Simulation summary

Within rev-vdW-DF2, spessartine (Al2Mn3Si3O12) (remark: in its own antiferromagnetic order) is found to have a magnetization M of 0.00 Bohr magnetons per atom. Within PBE, green phase CuEr2BaO5 (remark: in its own antiferromagnetic order; 4f moments left out) is found to have a magnetization M of 0.00 Bohr magnetons per atom. Within r2SCAN0, YbAs (Fm-3m) (remark: in its own antiferromagnetic order) is found to have a magnetization M of 0.00 Bohr magnetons per atom. AuBe5-type Ni5Zr was studied in r2SCAN+D4, where its magnetization M equals 0.26 Bohr magnetons per atom. Fe2SrAs2 (I4/mmm, no. 139) was studied in r2SCAN+D4 (remark: in its own antiferromagnetic order), where its magnetization M equals 0.00 Bohr magnetons per atom. Within rev-vdW-DF2, AlCr2C MAX phase (P63/mmc, no. 194) (remark: in its own antiferromagnetic order) is found to have a magnetization M of 0.00 Bohr magnetons per atom. Within PBE, hexagonal Laves phase Ru2Gd is found to have a magnetization M of 2.26 Bohr magnetons per atom. As measured, it has a saturation moment per atom of 2.12 μB (C14). Within PBE0, Heusler InTiPd2 is found to have a magnetization M of 0.32 Bohr magnetons per atom. 1T-TiTe2 (P-3m1, no. 164) was studied in PBE, where its magnetization M equals 0.00 Bohr magnetons per atom. Ta (Im-3m) was studied in BLYP, where its magnetization M equals 0.00 Bohr magnetons per atom. Within revPBE+D3, pyrite-type NiS2 (Pa-3, no. 205) (remark: D3 may have made this false; in its own antiferromagnetic order) is found to have a magnetization M of 0.00 Bohr magnetons per atom. Within PBE+D3, B2 RhHf is found to have a magnetization M of 0.00 Bohr magnetons per atom. YbNaP2S6 (P-1, no. 2) was studied in rVV10, where its magnetization M equals 0.10 Bohr magnetons per atom. Heusler VRu2Si was studied in PBE+D3 (remark: in its own antiferromagnetic order), where its magnetization M equals 0.00 Bohr magnetons per atom. Ba3NiSb2O9 (P63mc) was studied in revPBE+D3 (remark: in its own antiferromagnetic order), where its magnetization M equals 0.00 Bohr magnetons per atom. orthopyroxene MnGeO3 was studied in HSE06+D3 (remark: D3 may have made this false; in its own antiferromagnetic order), where its magnetization M equals 0.00 Bohr magnetons per atom. Within rVV10, Heusler MnCo2Ge is found to have a magnetization M of 1.25 Bohr magnetons per atom. When it is measured, the saturation moment per atom is 1.267 μB (5 K, SQUID magnetometry). Within BLYP, Fe2SiO4 (Pnma, no. 62) is found to have a magnetization M of 0.56 Bohr magnetons per atom. Cr2MgO4 (Cmcm, no. 63) was studied in rev-vdW-DF2 (remark: in its own antiferromagnetic order), where its magnetization M equals 0.00 Bohr magnetons per atom. Within optB88-vdW, B2 GaRu (Pm-3m, no. 221) is found to have a magnetization M of 0.00 Bohr magnetons per atom. Within PBE+D3, L21 AlZrNi2 is found to have a magnetization M of 0.00 Bohr magnetons per atom. o-FeLuO3 was studied in RPBE (remark: in its own antiferromagnetic order), where its magnetization M equals 0.00 Bohr magnetons per atom. As measured, it has a saturation moment per atom of 0.0108 μB (orthoferrite, in a saturating field, weak ferromagnetic moment of canted antiferromagnet). Within r2SCAN+rVV10, C16 Zr2Ni (I4/mcm) is found to have a magnetization M of 0.00 Bohr magnetons per atom. Ba2CoWO6 (Fm-3m) was studied in r2SCAN0, where its magnetization M equals 0.30 Bohr magnetons per atom. When it is measured, the saturation moment per atom is 0.21 μB (in a saturating field, 1.6 K, pulsed-field magnetization).